{"formula": "AgCuPdSn", "sg": "Pm", "xc": "PET-OMat-S (machine-learned potential)", "shear modulus (Hill average) [GPa]": 24.34, "Young's modulus (Hill average) [GPa]": 67.90, "highest zone-centre vibration of the computed cell [cm⁻¹]": 179.4, "Poisson's ratio (Hill average)": 0.395, "longitudinal speed of sound in a polycrystal [km/s]": 3.772, "transverse speed of sound in a polycrystal [km/s]": 1.571}
{"formula": "CrPI", "case": "two-dimensional (2D) nanosheet, parallel-stacked bilayer, P on top of Cr", "xc": "rev-vdW-DF2", "density of states within about 0.2 eV of the Fermi level [states/eV per atom]": 0.567, "spin polarisation near the Fermi level [%]": 98.53, "largest spin moment on one atom [μB]": 2.352, "binding energy of the two layers [J/m²]": 0.551}
{"formula": "cubic lanthanum scandium oxide", "xc": "DFT (PBE)", "volume [Å³/atom]": 13.5, "measured": "LaScO3 (Pnma): volume = 13.31 Å³/atom (diffraction)"}
{"formula": "FePdNi₂", "sg": "Pmm2", "xc": "AM05", "density of states within about 0.4 eV of the Fermi level [states/eV per atom]": 0.921, "spin polarisation near the Fermi level [%]": -60.49, "largest spin moment on one atom [μB]": 3.003}